RbCuF4 (space group I4/mcm), spin-paired calculation by r2SCAN+U => volume per atom 17 Å3/atom
LaYN2 (space group R-3m) by r2SCAN meta-GGA => volume per atom 17 Å3/atom
CaH(BH4) (space group R3) by r2SCAN meta-GGA => volume per atom 9 Å3/atom
KBiO2 (space group C2/c) by HSE06 hybrid DFT => volume per atom 20 Å3/atom [experiment: volume 18.92 Å³/atom (diffraction)]
K2NbVCl6 (space group C2/m) by r2SCAN+U+rVV10 => volume per atom 25 Å3/atom
NaIn3As2Te2 (space group Pmc2_1) by r2SCAN+rVV10 => volume per atom 32 Å3/atom
potassium pyrovanadate (space group C2/m) by r2SCAN+U => volume per atom 17 Å3/atom
BaHgO2 (space group P6_3/mmc) by r2SCAN+rVV10 => volume per atom 23 Å3/atom [experiment: BaHgO2 (P6322): volume 20.59 Å³/atom (diffraction)]
orthorhombic antiperovskite Ca3AsN by r2SCAN meta-GGA => volume per atom 21 Å3/atom [experiment: volume 21.59 Å³/atom (diffraction)]
LuCoSi2 (space group P6_3/mmc) by r2SCAN meta-GGA => volume per atom 15 Å3/atom
CsLiZn3Se4 (space group R3m) by r2SCAN meta-GGA => volume per atom 25 Å3/atom
Ta5Ge4 (space group I4/m) by r2SCAN meta-GGA => volume per atom 19 Å3/atom
BiBr (space group C2/m) by r2SCAN+rVV10 => volume per atom 35 Å3/atom
LaIrO3 (space group Cmcm) by r2SCAN meta-GGA => volume per atom 13 Å3/atom
Sr2FeO2(BO3) (space group Pnma) by r2SCAN meta-GGA => volume per atom 12 Å3/atom
Ti2SiO6 (space group Fdd2) by r2SCAN meta-GGA => volume per atom 11 Å3/atom
CaLaH5 (space group P3m1) by r2SCANh => volume per atom 13 Å3/atom
FeCo2B (space group Cmcm) by DFT (PBE) => volume per atom 9 Å3/atom
AlSbO3 (space group P-31m) by DFT (PBE) => volume per atom 19 Å3/atom
LiVSi2O6 (space group P21/c) by r2SCAN+U => volume per atom 10 Å3/atom [experiment: volume 10.24 Å³/atom (113 K, diffraction)]
BaO2H2(O2) (space group P-1) by r2SCAN meta-GGA => volume per atom 12 Å3/atom
FeNiSi2 (space group Fm-3m), spin-paired calculation by r2SCAN meta-GGA => volume per atom 11 Å3/atom
NdRu2BeGaGe (space group P4mm) by DFT (PBE) => volume per atom 17 Å3/atom
ScOsGaAl (space group P4/nmm) by r2SCAN meta-GGA => volume per atom 15 Å3/atom
Na3Ca(SO4)2F (space group I222) by DFT (PBEsol) => volume per atom 14 Å3/atom
β-lithium phosphate by r2SCAN meta-GGA => volume per atom 10 Å3/atom [experiment: volume 9.72 Å³/atom (diffraction)]
DyTl (space group P4/mmm) by DFT (PBE) => volume per atom 27 Å3/atom [experiment: DyTl (Pm-3m): volume 26.22 Å³/atom (diffraction)]
(H2OCl)(SO3Cl) (space group Cm) by r2SCAN+D4 => volume per atom 14 Å3/atom
CuPt-ordered In2SbAs by DFT (PBE) => volume per atom 33 Å3/atom
NaCuFeF6 (space group C2/c) by DFT (PBE) => volume per atom 13 Å3/atom
NiMo2O7 (space group C2) by r2SCAN+U => volume per atom 15 Å3/atom
CsTl2NbS4 (space group I-42m) by r2SCAN+rVV10 => volume per atom 31 Å3/atom